Computed values

Task: estimate the PET-OMat-S (machine-learned potential) result for Sc₃V₃Bi₂ [Amm2, orthorhombic].
Answer: lowest ω_opt(Γ) (< 0 if imaginary) 35.49 cm-1

Q: What does SCAN give for Hf₃Zr₂Se₆Te₄ [P3m1, trigonal]?
A: The electronic DOS in a window of about ±0.4 eV centered on the Fermi energy is 0.201 states/eV per atom.

Q: What does LDA give for K₂PtSeS [Pmmm, orthorhombic] ((001) in-plane biaxial strain of -2.4%, no out-of-plane cell relaxation)?
A: The computed smallest valence-to-conduction band gap at the same k-point is 1.531 eV.

Task: estimate the r2SCAN result for Mn₄Co₄CN [P4/mmm, tetragonal].
Answer: net spin moment 1.88 μB/atom

Task: estimate the PBE+U result for Cd₂Cr₃O₈ [P1̄, triclinic].
Answer: highest spin magnetic moment among all atomic sites 2.100 Bohr magnetons

Q: What does LDA give for an isolated sheet of BiSbS₃ (biaxial in-plane strain ε = +0.8%) (remark: doubtful)?
A: The electron affinity is 5.61 eV.

Q: What does GLLB-SC give for Ti₃GeO₈ [Pm, monoclinic]?
A: The computed smallest valence-to-conduction band gap at the same k-point is 5.501 eV.

Q: What does WC give for zinc-blende Si₀.₅Ge₀.₅ [F4̄3m, cubic] (-2.25% (001) biaxial strain)?
A: The E_strained − E_unstrained is 10.69 meV/atom and the half-trace of the in-plane stress tensor (compression negative) is -3.692 GPa.

Measurements on CdS (F-43m) find a highest zone-centre phonon of 246 cm⁻¹ (film, 4.1 nm, 100 K, in situ resonant Raman).
Task: estimate the Stillinger-Weber (force field) result for wurtzite CdS (sheared by +2.25% between the [0001] and [11̄00] axes) (remark: without LO-TO splitting).
Answer: highest phonon wavenumber at q = 0 (without LO–TO splitting) 385 cm-1

Q: What does PBEsol give for ordered Ge₂.₅Sn₀.₅N₄ [Pm, monoclinic] (+1% (100) biaxial strain)?
A: The m_e* is 0.19 m_e.

Q: What does PBE give for ZnSiN₂ [P3m1, trigonal]?
A: The volumetric mass density is 4.681 g/cm³, the mean nearest-neighbour (NN) spacing is 1.792 Å, the unit-cell edge length a is 3.073 Å, the lattice constant c is 5.271 Å and the mean distance d_avg of the 4 nearest atoms from the Si site is 1.834 Å.

Task: estimate the PBEsol result for Pt₃Zn₃AlSn [Amm2, orthorhombic].
Answer: electronic DOS in a window of about ±0.2 eV centered on the Fermi energy 0.296 states/eV per atom